Simulation summary

r2SCAN run on orthorhombic CaMnO3 finished: ΔHf = -2.63 eV/atom; vs lab value: formation enthalpy = -1238 kJ/mol (powder)
HSE06+D3 run on SiS2 (P6_3mc) finished: ΔHf = -0.71 eV/atom; vs lab value: SiS2 (Ibam): formation enthalpy = -0.8658 eV/atom (298 K)
HSE06 run on Sr4Nb2O9 (P63/m) finished: ΔHf = -3.01 eV/atom
r2SCAN run on Au4SnO4 (P4_2/n) finished: ΔHf = -0.38 eV/atom
r2SCAN run on Mn5Co6Si (Immm) finished: ΔHf = -0.24 eV/atom
r2SCAN run on RbPd5Sb3 (Cmcm) finished: ΔHf = -0.50 eV/atom
HSE06 run on As4O6 (Fd-3m) finished: ΔHf = -1.21 eV/atom; vs lab value: formation enthalpy = -1313.9 kJ/mol (octahedral, 298 K)
r2SCAN run on ZrNi2Si2 (I4/mmm) finished: ΔHf = -0.84 eV/atom
r2SCAN run on Ti10Ge3As3 (P-62m) finished: ΔHf = -0.86 eV/atom
HSE06 run on CaGe4O9 (C2) finished: ΔHf = -1.94 eV/atom
r2SCAN0 run on MgGaF5 (P1) finished: ΔHf = -3.36 eV/atom
r2SCAN run on W3Si4 (I4/mmm) finished: ΔHf = -0.27 eV/atom